rhombohedral Bi2RuFeO6 [R3] by GGA-PBEsol -> density of states at the Fermi level 0.553 states/eV per atom, largest spin moment on one atom 3.598 μB
MgCuAl4O8 [F-43m] by GGA-PBEsol -> largest spin moment on one atom 0.609 μB
Pt8Ge3Si [P-6m2] by LAK -> calculated band gap 0.00 eV
trigonal iron ditelluride [P-3m1] by GGA-PBE (remark: not the ground state) -> density of states within about 0.2 eV of the Fermi level 1.141 states/eV per atom, mean Fermi velocity 2.468 10⁵ m/s, spin polarisation near the Fermi level -66.45 %, largest spin moment on one atom 1.214 μB
orthorhombic GeSi3C3Sn [Pmm2] by GGA-PBEsol -> density of states within about 0.2 eV of the Fermi level 0.157 states/eV per atom
trigonal ordered In0.5Al0.5N [P3m1], -1.5% uniaxial strain along [0001] by GW (G0W0 from PBE) -> calculated band gap 1.86 eV; vs expt.: In0.5Al0.5N (alloy, wurtzite, P63mc): optical gap = 2.56 eV (film, sputtered on sapphire, degenerate n-type 10^20-10^21 cm-3, Burstein-Moss shifted)
rhombohedral InGaO3 [R32] by LDA (remark: doubtful) -> hole mass (harmonic mean over directions) 2.354 m_e
monoclinic ordered Zn0.5Cd0.5S0.5Se0.5 [Pm] by HSE06@PBE -> calculated band gap 1.84 eV; vs expt.: Zn0.5Cd0.5S0.5Se0.5 (wurtzite, P63mc): band gap = 2.45 eV (film, 300 K, optical transmission)
tetragonal bismuth antimonate [P-4m2], at 8 GPa by GGA-PBE -> volume 12.5 Å³/atom; vs expt.: BiSbO4 (C2/c) at ambient pressure: volume = 12.86 Å³/atom (293 K, diffraction)
cubic perovskite CsHgF3 [Pm-3m], +2.4% biaxial strain in the (001) plane by PET-OMat-S (machine-learned potential) -> volume 21.0 Å³/atom; vs expt.: unstrained CsHgF3 (Pm-3m): volume = 19.09 Å³/atom (diffraction)
tetragonal ordered In0.5Ga0.5N [P-4m2] by LDA (remark: without LO-TO splitting) -> highest zone-center phonon frequency 630 cm-1
C40 NbSi2 [P6422], +3% uniaxial strain along [1-100], other dimensions held by AM05 -> density of states within about 0.2 eV of the Fermi level 0.382 states/eV per atom
SnGe3Se3Te [Pm], +5.4% shear strain between [100] and [010] by SCAN (remark: doubtful: the gap is so narrow that the bands may be inverted) -> mean electron effective mass 0.20 m_e
tetragonal LiFeP [P4/nmm], +4.5% uniaxial strain along [110] by LDA (VWN) -> density of states within about 0.2 eV of the Fermi level 0.498 states/eV per atom
Mn2CoNiP2 [Pmn21], +4.5% biaxial strain in the (001) plane by GGA-PBEsol -> net magnetic moment 0.88 μB/atom
NiCu5 [P4/mmm], +1% uniaxial strain along [100] by GGA-PBEsol -> volume 11.2 Å³/atom
In3SbTe6, sheet by GGA-PBEsol (remark: doubtful) -> electron affinity 5.08 eV
NiCu4 [R-3m], +1.2% uniaxial strain along [0001] by GGA-PBEsol -> lattice constant a 2.487 Å, lattice constant c 31.09 Å, density 9.358 g/cm³, mean distance to the nearest neighbour 2.487 Å, shortest distance from Ni to its first shell of neighbours 2.487 Å, longest distance from Ni to its first shell of neighbours 2.494 Å
rhombohedral GaAlO3 [R3c], -1.5% biaxial strain in the (0001) plane by GGA-PBEsol -> calculated smallest direct gap 4.152 eV; vs expt.: GaAlO3 (alloy, R-3c): band gap = 6.45 eV (film, XPS energy-loss onset)
tetragonal ordered Rb0.5Li0.5H [P4/mmm] by GGA-PBE (remark: without LO-TO splitting) -> highest zone-center phonon frequency 890 cm-1
tetragonal BaIn2V4O12 [I-4] by PBE+U -> volume 19.0 Å³/atom
cubic Ir4ZrGa3 [Im-3m] by LAK -> volume 15.3 Å³/atom
hexagonal TiW2CN2 [P-6m2] by GGA-PBE (remark: doubtful: it includes the strain energy of another functional's geometry) -> formation energy -0.90 eV/atom
monoclinic CuInW2O8 [P2] by HSE -> calculated band gap 1.52 eV